Formula & Symmetry & Case & Method & Result & measured \\
\hline
(0001) hexagonal Y$_2$B$_2$Br surface & P$\bar{6}$m2, no. 187 & - & r2SCAN meta-GGA & surface energy 0.72 J/m2 & - \\
(110) antiperovskite Ca$_3$SnO surface & Pm$\bar{3}$m, no. 221 & - & r2SCAN+rVV10 & ionization potential 1.94 eV & - \\
B19 MoPt & - & - & r2SCAN+rVV10 & density 16.11 g/cm³; energy above competing phases -59 meV/atom; cohesive energy 6.42 eV/atom; states at Fermi level 0.68 per eV per atom & MoPt (phase not stated): density 15.7 g/cm³ (approximate) \\
orthorhombic Ca$_3$InP$_3$ & Pnma, no. 62 & - & HSE06 hybrid DFT & computed least direct gap 1.68 eV & - \\
NaNbO2 & P63/mmc & - & r2SCAN+rVV10 & density 5.70 g/cm³; energy above competing phases -103 meV/atom; cohesive energy 5.91 eV/atom & - \\
high-temperature tetragonal niobyl phosphate & - & - & r2SCAN meta-GGA & volume 12.2 Å³/atom & NbO(PO4) (P4/n): volume 11.97 Å³/atom (298 K, diffraction) \\
TiN/HfO$_2$ (1.9 nm)/SiO$_2$ (0.7 nm) with 3 N in the oxygen plane and 4 Ga in the contact plane & - & - & PBEsol rigid separation & work of separation 5.33 J/m² & - \\
tetragonal thorium tungstate & I4/m, no. 87 & - & r2SCAN meta-GGA & density 5.67 g/cm³; energy above competing phases 17 meV/atom; cohesive energy 6.84 eV/atom & - \\
Sn-doped Al$_{38}$Ga$_8$In$_2$N$_{48}$ under +2% strain & - & - & HSE (32% exact exchange) with Kumagai-Oba charge correction & (+/−) depth 0.422 eV; correlation energy U -0.272 eV; optical ionisation energy 1.76 eV & - \\
tetragonal CaAu$_2$O$_4$ & I4$_1$/a, no. 88 & - & HSE06 hybrid DFT & computed least direct gap 3.36 eV & - \\
HfO2: monoclinic HfO2 with 1 Mg and 1 O added, in charge state +2, structure f55a6b & - & - & PBEsol & energy from the start 0.30 eV & - \\
rhombohedral ScThN$_2$ & R$\bar{3}$m, no. 166 & - & r2SCAN meta-GGA & magnetic moment 0.00 μB/atom & - \\
triclinic BPSe$_2$S$_2$ & P1, no. 1 & - & r2SCAN+rVV10 & bulk modulus 40 GPa & - \\
(112) tetragonal NdCuSi surface & I4$_1$md, no. 109 & - & PET-MAD & adsorption energy of whole N2 by a learned potential, which relaxed the structures -0.71 eV & - \\
tetragonal ThSn$_2$O$_4$ & I4/mmm, no. 139 & - & DD-r2SCANH with spin-orbit coupling & computed band gap 2.43 eV & - \\
Rh4DyB4 & P42/nmc & - & r2SCAN meta-GGA & formation energy -0.65 eV/atom & - \\
tetragonal BaAgBi & P4/nmm, no. 129 & - & r2SCAN+rVV10 & volume 32.4 Å³/atom & BaAgBi (P63/mmc): volume 32.39 Å³/atom (diffraction) \\
orthorhombic lead hafnate & Pna2$_1$, no. 33 & - & r2SCAN meta-GGA & magnetic moment 0.00 μB/atom & - \\
ThNiSi & I41md & (112) surface, no spin & r2SCAN+rVV10 & surface energy 1.64 J/m2 & - \\
Rh(111), 85 °C, 100 Pa & - & - & RPBE & lowest exchange energy with the second layer 0.00 eV; barrier of O + H 1.20 eV; barrier of OH + H 0.82 eV & - \\
hexagonal ordered Hg$_{0.75}$Cd$_{0.25}$ & P6$_3$/m, no. 176 & - & r2SCAN meta-GGA & volume 25.1 Å³/atom & - \\
tetragonal BaCa$_2$Mg$_3$Si$_3$ & P4/nmm, no. 129 & - & GGA-PBE & volume 25.1 Å³/atom & - \\
Tl3SbO3 & P-3m1 & - & r2SCAN+rVV10 & density 7.94 g/cm³; energy above competing phases 81 meV/atom; cohesive energy 3.57 eV/atom & - \\
tetragonal Tb$_2$HfAl$_9$ & P4/mmm, no. 123 & - & r2SCAN meta-GGA & formation energy -0.44 eV/atom & - \\
K3Cu3Se2S & Cmcm & - & r2SCAN+rVV10 & magnetic moment 0.00 μB/atom & - \\
3C-SiC NV⁻ colour centre with Ge+Ge+Ge in side positions and strain components of (−2, −2, +2)% & - & - & PBE & zero-phonon line 1.458 eV; Huang-Rhys factor S 1.63; Stark dipole along z 1.01 D & - \\
trigonal Li$_3$Sc$_4$Po$_8$ & P$\bar{3}$m1, no. 164 & - & r2SCAN+rVV10 & volume 28.7 Å³/atom & - \\
tetragonal ordered CsAgI$_{0.5}$Br$_{1.5}$ & P$\bar{4}$m2, no. 115 & - & r2SCAN+rVV10 & computed band gap 2.46 eV & - \\
P-doped CuGaSe$_2$ (10^20.2 cm⁻³) grown at 950 °C with an anion share of 0 and a Cu share of 0.4 & - & - & r2SCAN & log10 of the holes per cm³ 20.54; acceptor level 0.0408 eV; supersaturation 0.103 eV & - \\
defect chalcopyrite cadmium thioaluminate & - & ion: Mn2+ & a hybrid's calculation of manganese's light (HSE06 ΔSCF on r2SCAN+U's structure, scaled to measurement) & energy of Mn²⁺'s emission 2.10 eV & - \\
orthorhombic Ac$_2$AsO$_2$ & Cmce, no. 64 & - & GGA-PBEsol & volume 23.9 Å³/atom & - \\
ZrV2O7 & Pa-3 & - & r2SCAN meta-GGA & volume 17.7 Å³/atom & - \\